Simulation summary

LaYO₃(101̄1) (No. 191), thickness t = 16.2 Å by r²SCAN => calculated direct band gap 2.487 eV
In2Si2O7 (Fd-3m), Cu substituting for Si, 1 in 8 by HISS (remark: doubtful) => calculated largest Eg near the Fermi energy 1.969 eV
WCrMn4 (F-43m), Cu substituting for Cr, 1 in 4 by LDA => DOS within ~0.4 eV of EF 1.307 states/eV per atom, total magnetization of the cell 0.004 μ_B, largest local magnetic moment (spin contribution) 0.003 μ_B
ordered Cd₀.₂₅Zn₀.₇₅Te (No. 25), neutral zinc vacancy defect (site 1 of 2), 32-site supercell, all Δμ = 0 relative to the elemental phases by GGA-PBEsol (remark: doubtful) => ΔEf 1.97 eV
ordered Ga₀.₈Al₀.₂P₀.₆Sb₀.₄ (No. 8), neutral gallium self-interstitial, 30-site supercell, all Δμ = 0 relative to the elemental phases by r²SCAN+D3(BJ)+SOC => ΔEf 2.95 eV
ordered CdSe₀.₂Te₀.₈ (No. 119), substitutional bismuth impurity at the tellurium site (site 2 of 2), 1 in every 12 substituted by GGA-PBEsol (remark: doubtful: it relaxed to a cell whose proportions differ from the given one's by over 8%) => substitution energy E_sub 1.93 eV
Zr3C2S (P63/mmc), neutral S-on-C antisite, 48-atom cell by GGA-PBEsol => DOS within ~0.4 eV of EF 0.298 states/eV per atom
Pb₇Se₄Te₃ (No. 8), neutral antisite selenium on the lead sublattice (site 2 of 7), 42-atom host supercell by OFR2 => total magnetization of the cell 2 μ_B, largest local magnetic moment (spin contribution) 0.505 μ_B
Ta2S (P4/nmm) by r²SCAN+D3(BJ) => V/N 16.7 A^3/atom [experimental value: Ta2S (Pbcm): volume 17.35 Å³/atom (diffraction)]
In5P2AsSb2 (Cm), Se substituting for P, 1 in 6 by GGA-PBEsol (remark: doubtful) => substitution energy E_sub -0.10 eV
Cu₃AsS₄ (No. 215) by r²SCAN-L => DOS within ~0.4 eV of EF 0.397 states/eV per atom
L21 ScPd₂Al, substitutional silicon impurity at the aluminum site, 1 in every 8 substituted by PET-MAD-S 1.6 (machine-learned potential) => substitution energy E_sub 0.59 eV
Ti2CrCN2 (I4mm), V substituting for Cr, 20% V by optB86b-vdW (remark: not the ground state; doubtful) => DOS within ~0.4 eV of EF 0.370 states/eV per atom, DOS spin polarization near EF -3.22 %, total magnetization of the cell 7.103 μ_B, largest local magnetic moment (spin contribution) 2.165 μ_B
ZnGeO₃(100) (No. 62), thickness t = 7.6 Å by GGA-PBEsol => electron affinity (EA) 5.27 eV
Nb₅Al₃, (101)-oriented film, thickness ≈ 11 Å, Zr substituted for the outermost Nb by HSE => DOS within ~0.2 eV of EF 0.606 states/eV per atom
Hf₂SnS₄Se₂ (No. 156), substitutional bismuth impurity at the sulfur site (site 4 of 4), 1 in every 16 substituted by LDA (remark: doubtful: it includes the strain energy of another functional's geometry) => substitution energy E_sub 3.21 eV
BaIrAs2 (Cmcm), (100) surface, 11.5 Å film by r²SCAN => average distance from each atom to its closest neighbor 2.660 Å, z_max − z_min of the slab's atomic positions 9.726 Å, shortest nearest-neighbor distance 2.368 Å
ilmenite-type ZnSnO₃ (No. 148), substitutional iron impurity at the zinc site, 1 in every 8 substituted by TM (remark: doubtful) => calculated largest Eg near the Fermi energy 0.768 eV [experimental value: undoped ZnSnO3 (R-3): band gap 3.7 eV (powder, optical absorption)]
MnFe₂Pt₈ (No. 12) by r²SCAN => shortest nearest-neighbor distance 2.642 Å
Ni, niobium substitutional, 1 in every 27 substituted by optB88-vdW => DOS within ~0.4 eV of EF 1.484 states/eV per atom, DOS spin polarization near EF -48.58 %, largest local magnetic moment (spin contribution) 0.573 μ_B
Zr2Nb2C3 (C2/m) by r²SCAN => average distance d_avg from Zr to the 5 nearest atoms 2.342 Å
NaBiHf₂O₆ (No. 146), neutral antisite sodium on the hafnium sublattice (site 2 of 2), 40-site supercell, all Δμ = 0 relative to the elemental phases by GGA-PBEsol (remark: doubtful: two programs disagree under PBEsol) => ΔEf 10.19 eV
tetragonal MnV₂O₄ (No. 141), substitutional indium impurity at the manganese site, 1 in every 4 substituted by MGGAC (remark: not the ground state) => DOS within ~0.4 eV of EF 0.322 states/eV per atom, DOS spin polarization near EF 100 %, total magnetization of the cell 32.01 μ_B, largest local magnetic moment (spin contribution) 4.483 μ_B
Sc₄CuAu₃Ga₄ (No. 6) by LDA (remark: doubtful: it includes the strain energy of another functional's geometry) => energy relative to the composition-weighted average of ScCuGa and ScAuGa in their Pnma forms 5.548 meV per atom